Simulation summary

Experimentally, SrO (Fm-3m) has a refractive index of 1.87 (at 589.3 nm, 293 K).
Q: What does r2SCAN give for rock salt strontium monoxide (Fm$\bar{3}$m, cubic) (crystal structure from r2SCAN with D4 dispersion) (remark: of the electrons alone, at long wavelengths)?
A: The n is 1.88 and the optical birefringence is 0.000.

Q: What does HSE06 give for inverse spinel cupric ferrite (Imma, orthorhombic) (remark: of the electrons alone, at long wavelengths)?
A: The n is 2.33 and the optical birefringence is 0.158.

Experimentally, Sc2O3 (Ia-3) has a refractive index of 1.9943 (single crystal, at 589.3 nm, small-prism refractometry).
Task: estimate the B3LYP result for cubic scandium sesquioxide (Ia$\bar{3}$, cubic) (remark: of the electrons alone, at long wavelengths).
Answer: n 1.99 and optical birefringence 0.000

Experiment gives Li2B4O7 (I41cd) a refractive index of 1.6088 (at 633 nm, in the basal plane) and a size of the birefringence of 0.055 (at 1014 nm).
Task: estimate the r²SCAN0 result for Li2B4O7 (I41cd) (remark: of the electrons alone, at long wavelengths).
Answer: n 1.55 and optical birefringence 0.0498

Experimentally, LaNbO4 (C2/c) has a refractive index of 2.105 (at 589 nm, middle principal value).
Task: estimate the PBE result for fergusonite lanthanum orthoniobate (remark: of the electrons alone, at long wavelengths).
Answer: n 2.15 and optical birefringence 0.0546

Q: What does PBE give for defect stannite In$_{2}$HgTe$_{4}$ (remark: of the electrons alone, at long wavelengths)?
A: The n is 3.41 and the optical birefringence is 0.0790.

As measured, CaMgSi2O6 (C2/c) has a refractive index of 1.67 (diopside, at 589 nm, single value) and a size of the birefringence of 0.03 (diopside, at 589 nm).
Q: What does HSE06+D3 give for diopside (calcium magnesium disilicate) (remark: of the electrons alone, at long wavelengths)?
A: The n is 1.67 and the optical birefringence is 0.0337.

When BeTe (F-43m) is measured, the refractive index is 2.65 (at 589 nm).
Q: What does r²SCAN+D3 give for BeTe (F-43m) (remark: of the electrons alone, at long wavelengths)?
A: The n is 2.63 and the optical birefringence is 0.000.